DFT results

According to DFT-LDA, a (100) film of Cu3Si (about 7 Å thick, with Ag for the outermost Cu) has a work function Φ of 4.81 eV. At the revPBE level, a (100)-oriented surface of SrSnP (P4/nmm) (film thickness 10.8 Å) (remark: doubtful: it includes the strain energy of another functional's geometry) shows a γ<sub>surf</sub> of 0.64 J/m2. At the PBE+D3(BJ)-ATM level, ordered In<sub>0.5</sub>Ga<sub>0.5</sub>P<sub>0.75</sub>As<sub>0.25</sub> (Cmm2) shows a Debye temperature from elastic constants of 326.0 K. According to DFT-LDA, a neutral Sr vacancy in SrB6 (Pm-3m) (56-atom cell, B-rich) (remark: doubtful: it includes the strain energy of another functional's geometry) has a ΔE<sub>f</sub> of 3.08 eV. According to DFT (PBEsol), ordered Ga<sub>0.2</sub>Al<sub>0.8</sub>As<sub>0.8</sub>Sb<sub>0.2</sub> (R3m) has a theoretical largest gap near E<sub>F</sub> of 0.430 eV and a theoretical ε(lowest unoccupied) − ε(highest occupied) of 0.430 eV. According to DFT (r2SCAN), a slab cut parallel to the (111) plane of Ir (ca. 11 Å thick, outermost iridium exchanged for palladium) has a theoretical E<sub>gap</sub> of 0.00 eV. According to PBE+D3(BJ), the point defect O<sub>i</sub><sup>×</sup> in HfSeTe (P3m1) (27-atom supercell, elemental reference states) (remark: doubtful) has a ΔE<sub>f</sub> of -1.92 eV. According to DFT (PBEsol), Mn<sub>2</sub>CuAuIn<sub>8</sub> (P422) (remark: not the ground state) has an atomic volume of 20.4 Å3/atom. At the SevenNet-l3i5 (machine-learned potential) level, ordered Ga<sub>0.8</sub>Al<sub>0.2</sub>As<sub>0.2</sub>P<sub>0.6</sub>Sb<sub>0.2</sub> (Cm) shows a Voigt–Reuss–Hill shear modulus of 34.43 GPa, a Hill-averaged Young's modulus of 87.80 GPa, a highest Gamma-point phonon wavenumber of the calculated cell of 403.9 cm^-1, an energy relative to the composition-weighted average of Ga<sub>4</sub>AlAs<sub>4</sub>Sb and Ga<sub>4</sub>AlP<sub>4</sub>Sb in their Cm forms of -5.574 meV atom⁻¹, a ν (Hill average) of 0.275 and an empirically predicted hardness H<sub>V</sub> of 5.199 GPa. According to PBE0@PBE, a (0001)-oriented surface of corundum-type Ga<sub>2</sub>O<sub>3</sub> (film thickness 6.8 Å) has a theoretical E<sub>gap</sub> of 5.23 eV. When bulk Ga2O3 (α, corundum, R-3c) is measured, the band gap is 5.1 eV. At the DFT-LDA level, an atomically thin sheet of ZrSe<sub>2</sub> (P6<sub>3</sub>/mmc) (3-layer-thick film) shows a valence band maximum below the vacuum level of 6.04 eV. In the lab, ZrSe2 (P-3m1) shows an ionisation energy of 6.12 eV (single crystal, (001) face, photoemission). At the r2SCAN+rVV10 level, the point defect Va<sub>As</sub><sup>×</sup> (site 1 of 2) in Sn<sub>4</sub>As<sub>3</sub> (R-3m) (supercell of 28 atoms, under tin-rich conditions) (remark: doubtful: it includes the strain energy of another functional's geometry) shows a ΔE<sub>f</sub> of 1.30 eV. At the DFT (PBE) level, a (11-20)-oriented surface of ordered Cd<sub>0.5</sub>Zn<sub>0.5</sub>Se<sub>0.25</sub>Te<sub>0.75</sub> (R3m) (film thickness 4.4 Å) shows a valence band maximum below the vacuum level of 5.50 eV. At the r2SCAN+rVV10 level, ordered Mg<sub>0.5</sub>CdZn<sub>0.5</sub>SO (Amm2) shows a ΔE<sub>f</sub> of -1.38 eV per atom. According to WC, a (001)-oriented surface of Cu<sub>2</sub>Sb (P4/nmm) (film thickness 12.3 Å) has a DOS within ~0.2 eV of E<sub>F</sub> of 0.404 states/eV per atom. According to DFT (r2SCAN), CuInSTe (R3m) has a DOS within ~0.4 eV of E<sub>F</sub> of 0.247 states/eV per atom. According to DFT (PBE), the point defect Ni<sub>Cu</sub> in theta-CuGa<sub>2</sub> (P4/mmm) (1 out of 8) has a DOS within ~0.4 eV of E<sub>F</sub> of 0.254 states/eV per atom. At the DFT (PBEsol) level, ordered Li<sub>2</sub>Mg<sub>0.5</sub>Zn<sub>0.5</sub>Si<sub>0.5</sub>Ge<sub>0.5</sub>O<sub>4</sub> (Pm) shows a theoretical E<sub>gap</sub> of 3.77 eV. According to DFT (PBE), the (010) surface of TaNbWC3 (Imm2) (8.9 Å film) has a theoretical E<sub>gap</sub> of 0.00 eV. At the SevenNet-0 (machine-learned potential) level, a (010)-oriented surface of PdNiSi<sub>2</sub> (Pmn2<sub>1</sub>) (film thickness 10.7 Å) shows a γ<sub>surf</sub> of 1.14 J/m2. According to DFT (PBEsol), NaTaO<sub>3</sub> (R3c) has an atomic volume of 11.9 Å3/atom. As measured, NaTaO3 (Pnma) has a volume of 11.74 Å³/atom (diffraction). According to DFT-LDA, a (010)-oriented surface of IrPtGeSi (P2<sub>1</sub>/m) (film thickness 7.2 Å) has a DOS within ~0.2 eV of E<sub>F</sub> of 0.464 states/eV per atom. At the r2SCAN+D3(BJ)-ATM level, Na4SeSO8 (F222, No. 22) shows a conduction-band effective mass of 0.64 m_e. According to DFT (PBE), a (10-10)-oriented surface of wurtzite CdSe (P6<sub>3</sub>mc) (film thickness 11.4 Å) has a valence band maximum below the vacuum level of 5.69 eV. Measurements on CdSe (P63mc) find an ionisation energy of 6.65 eV.